{"formula": "zinc-blende AlP", "case": "+2% [111] uniaxial strain", "xc": "PET-OMAD-S (machine-learned potential)", "volume [Å³/atom]": 20.7}
{"formula": "face-centered cubic Ir", "xc": "DFT (PBE)", "volume [Å³/atom]": 14.5, "observed": "volume 14.15 Å³/atom (diffraction)"}